DFT results

| Compound | Symmetry | System | observed | Theory | Remark | Average volume per atom [Å3/atom] |
|---|---|---|---|---|---|---|
| sudovikovite (PtSe2) | - | (0001) in-plane biaxial strain of +0.75% | unstrained PtSe2 (P-3m1): volume = 20.18 Å³/atom (diffraction) | LDA | doubtful: it relaxed to a cell whose proportions differ from the given one's by over 8% | 19 |
| tetragonal ZrIn2Ga | No. 139 | - | - | HSE06 | - | 21 |
| cubic Cu2MoO4 | No. 227 | - | - | HSE06 | - | 12 |
| tetragonal Ba2Cu2BiSbF2 | No. 99 | - | - | r²SCAN | - | 23 |
| rhombohedral Fr2Cu2Br3Cl3 | No. 166 | - | - | r²SCAN | - | 27 |
| rhombohedral InGa6N7 | No. 160 | -1% uniaxial strain parallel to [1-100] | - | PET-OMAD-S+D3(BJ) (machine-learned potential) | - | 12 |
| Fe7InN2 | Fm-3m | +1.5% biaxial strain in the (001) plane | - | PET-OMat-S (machine-learned potential) | - | 12 |
| orthorhombic Hf3NbCN2 | No. 44 | +0.5% uniaxial strain parallel to [001] | - | r²SCAN | - | 13 |
| tetragonal Co6LiZnGa4 | No. 139 | (100) in-plane biaxial strain of -0.5% | - | PBEsol | - | 11 |
| orthorhombic SnGeO4 | No. 65 | (100) in-plane biaxial strain of -1.2% | - | mBEEF | - | 11 |
| NiAgSn2 | P21/m | -1.5% uniaxial strain along [010] | - | PBEsol | - | 19 |
| monoclinic TiNi5 | No. 12 | - | - | PET-OMat-S (machine-learned potential) | - | 11 |
| cubic Ta7Co | No. 200 | - | - | r²SCAN | - | 17 |
| SnZnS2 | P3m1 | - | - | r2SCAN+D3(BJ) | - | 23 |
| keatite (SiO2) | P43212 | +1.5% uniaxial strain along [001] | unstrained SiO2 (P41212): volume = 13.34 Å³/atom (diffraction) | PBEsol | - | 14 |
| tetragonal Ba2CaCu2Tl2O8 | No. 139 | +1.6% uniaxial strain parallel to [100] | unstrained Ba2CaCu2Tl2O8 (I4/mmm): volume = 14.52 Å³/atom (diffraction) | PBEsol | - | 15 |